HfMnAl (Imma) by r2SCAN -> V/N 17 Å^3/atom
K₃Ag₃Sb₂ (R3̄m) by r²SCAN+rVV10 -> ΔH_f -0.4 eV atom⁻¹
Ta₂Co (I4/mcm) by r2SCAN -> V/N 15 Å^3/atom; vs experiment: volume = 15.49 Å³/atom (diffraction)
In₂SbP (I4̄2d) by HSE06 -> calculated electronic band gap 0.7 eV
ZrNbCu(110) surface (P4/nmm) by r2SCAN -> surface energy σ 1.8 J m⁻²
HfFe₄Al₈ (I4/mmm) by r2SCAN -> max. atomic moment 1.84 Bohr magnetons, saturation magnetic polarisation J_s 0.398 T, unsigned degree of spin polarisation at E_F 16 %, magnetic energy difference ΔE = E_other − E_FM (lowest-energy other order) 9 meV per magnetic atom
AsSe₂ (C2) by HSE06 -> calculated electronic band gap 1.8 eV
chalcopyrite AgGaSe₂ by r²SCAN+rVV10 -> ΔH_f -0.5 eV atom⁻¹; vs experiment: formation enthalpy = -239.4 kJ/mol (298 K, EMF)
Hf₂NiP (P2₁/m) by r2SCAN -> V/N 16 Å^3/atom
CaSbO2Cl (P21/m) by the RPA on formation and cohesion (on r²SCAN's orbitals) -> RPA atomization energy per atom 4.36 eV atom⁻¹, ΔE_f^RPA -2.29 eV atom⁻¹
Sc₅Ti₃N₈ (R3̄m) by r²SCAN, harmonic -> lowest Γ-point optical phonon frequency (r2SCAN, negative if imaginary) 196 1/cm, r2SCAN frequency of the highest-lying Γ phonon before the LO-TO correction 686 1/cm, lowest phonon frequency at cell-doubling wave vectors from r2SCAN (negative values denote imaginary modes) 157 1/cm, largest-magnitude imaginary frequency in the r2SCAN phonon spectrum (shown as negative, 0 if none) 0 1/cm, maximum phonon frequency (r2SCAN) 686 1/cm, r²SCAN mean phonon frequency 393 1/cm
TiGeO₃ (R3̄) by r²SCAN+U+rVV10 -> magnetic moment per atom 0.0 Bohr magnetons per atom
stannite-type CuZn₂GaS₄(110) surface by r2SCAN -> surface energy σ 0.6 J m⁻²
Ca₅Al₂Bi₆(100) surface (Pbam) by r2SCAN -> electron work function 3.6 eV
Cs₂GeSe₃ (C2/m) by QSGW with the vertex -> vertex-corrected QSGW band gap 3.79 eV, minimum direct band gap from QSGW with vertex corrections 3.92 eV
wolframite-type MgWO₄ (P2/c), gap: HSE06, wavelength: 589, thickness: 500 by r²SCAN+U with independent particles and HSE06's gap, at long wavelengths -> zero-frequency IPA refractive index n(0) 2.09, independent-particle birefringence Δn in the long-wavelength limit 0.102; vs experiment: refractive index = 2.016 (at 1064 nm, middle principal value, prisms)